## Cs2MgCdAg2S4 (C222, orthorhombic)
LDA results
remark: doubtful
hole effective mass mh* harmonically averaged over directions: 1.044 m_0

## Pd3InSn2 (P4mm, tetragonal)
PBEsol+DMFT results
maximum PM-phase persistent d-shell moment: 0.000 Bohr magnetons
maximum short-time (τ = 0) d-shell moment: 0.691 Bohr magnetons
effective mass enhancement: 1.004

## TaW2Ru (Fm-3m, cubic)
OFR2 results
DOS within ~0.2 eV of EF: 0.836 states/eV per atom
mean carrier speed at the Fermi energy: 3.779 10⁵ m/s

## Ti3Si4C7 (R3m, rhombohedral), at 1.5 GPa
r2SCAN results
volumetric strain: -0.750 %

## SrHoNi4C7 (P63mc, hexagonal)
PBE results
volume: 12 Å^3/atom

## Mg3Al2S6 (R3, rhombohedral)
HSE06 results
enthalpy of formation: -1.4 eV atom⁻¹

## SrIr3Ga2 (P6/mmm), +1.12% shear strain between [1-100] and [11-20]
PBEsol results
energy difference ΔE with respect to the unstrained lattice: 0.570 meV/atom
shear component of the stress tensor: 0.923 GPa

## Sc2InO (R-3m, rhombohedral), at 3 GPa
PBEsol results
DOS within ~0.2 eV of EF: 0.288 states/eV per atom
mean carrier speed at the Fermi energy: 5.084 10⁵ m/s

## Cs2TlRhCl6 (Fm-3m)
PBEsol results
remark: without LO-TO splitting
top zone-centre optical mode: 309 cm⁻¹

## FePd3Ag (Cmcm)
r2SCAN+rVV10 results
DOS within ~0.2 eV of EF: 0.462 states/eV per atom
degree of spin polarisation around EF: -48.15 %
largest local magnetic moment (spin contribution): 3.553 Bohr magnetons

## C7H11NO5 (P-1, triclinic)
r2SCAN results
remark: doubtful
CBM effective mass: 6.99 m_0

## LiSr2AgP2 (P-6m2, hexagonal), on the lattice of LiBa2AgP2
LC-ωPBE results
computed energy gap: 5.3 eV

## Ga3BN2P2 (P3m1, trigonal)
r2SCAN results
enthalpy of formation: 0.1 eV atom⁻¹

## FeAl5 (P-62m), spins alternating (10-11) planes
PBEsol results
volume: 14 Å^3/atom

## CsLaCdTe3 (Cmcm, orthorhombic)
CAM-B3LYP results
computed Eg (direct): 5.214 eV

## ordered Ga0.5Al0.5Se (P-6m2, hexagonal), -1% biaxial strain in the (0001) plane
HSE06+D3 results
volume: 25 Å^3/atom

## SnTiPtSe6 (P-31m, trigonal)
rSCAN results
remark: doubtful: it includes the strain energy of another functional's geometry
enthalpy of formation: -0.7 eV atom⁻¹

## Pb4V3O10 (I4/mmm)
WC results
DOS within ~0.4 eV of EF: 0.368 states/eV per atom
degree of spin polarisation around EF: 64.84 %
largest local magnetic moment (spin contribution): 0.958 Bohr magnetons

## HfOs4Zn2Ge (P4/mmm)
HSE06 results
enthalpy of formation: 0.0 eV atom⁻¹

## LaTa2Sn2 (I4/mmm, tetragonal)
PBEsol results
enthalpy of formation: -0.3 eV atom⁻¹

## MoRu4Co3 (Cmm2, orthorhombic), at 1.5 GPa
r2SCAN results
d_max from Co to its first coordination shell: 2.710 angstrom
volumetric strain: -0.547 %

## Zr3Ga3Al2 (Pmmm, orthorhombic), +1.5% biaxial strain in the (100) plane
r2SCAN-L results
DOS within ~0.2 eV of EF: 0.489 states/eV per atom
energy difference ΔE with respect to the unstrained lattice: 3.326 meV/atom
mean biaxial stress (tension positive): 2.282 GPa

## La2NiCu (Amm2, orthorhombic)
OFR2 results
remark: doubtful: it includes the strain energy of another functional's geometry
enthalpy of formation: -0.2 eV atom⁻¹

## CsH5P2O8 (P-1, triclinic), +3% biaxial strain in the (100) plane, other dimensions held
PBEsol results
CBM effective mass: 0.51 m_0

## K3SbO4 (P-43n), -3% biaxial strain in the (001) plane
PBEsol results
energy difference ΔE with respect to the unstrained lattice: 9.743 meV/atom
mean biaxial stress (tension positive): -2.515 GPa

## La2Ni4Sb2CN (C2/m), +1.5% uniaxial strain along [010], other dimensions held
PBEsol results
DOS within ~0.2 eV of EF: 0.761 states/eV per atom
energy difference ΔE with respect to the unstrained lattice: 2.113 meV/atom
tension-positive uniaxial stress: 2.707 GPa

## ordered In0.2Sc0.8N (I4/m, tetragonal), -1.5% biaxial strain in the (001) plane
r2SCAN results
volume: 11 Å^3/atom

## MnN2Se2 (P-3m1, trigonal), +3% biaxial strain in the (0001) plane
PBEsol+DMFT results
maximum PM-phase persistent d-shell moment: 3.433 Bohr magnetons
maximum short-time (τ = 0) d-shell moment: 3.639 Bohr magnetons

## C10H8N2S (P-1, triclinic), at 4.5 GPa
rVV10 results
volume: 8 Å^3/atom
experiment: C10H8N2S (P-1) at ambient pressure: volume = 10.49 Å³/atom (120 K, diffraction)

## SrMnSO6 (P312)
PBEsol results
softest optical mode frequency at q = 0 (negative if unstable): 131.3 cm⁻¹

## Na2Ba2UO2S4 (P-1, triclinic), +4.5% biaxial strain in the (001) plane
DD-r2SCANH results
computed energy gap: 3.3 eV

## Mn3FeAl4 (P4/mmm, tetragonal), -1.5% uniaxial strain along [001]
r2SCAN results
DOS within ~0.2 eV of EF: 0.606 states/eV per atom
degree of spin polarisation around EF: -28.53 %
largest local magnetic moment (spin contribution): 2.573 Bohr magnetons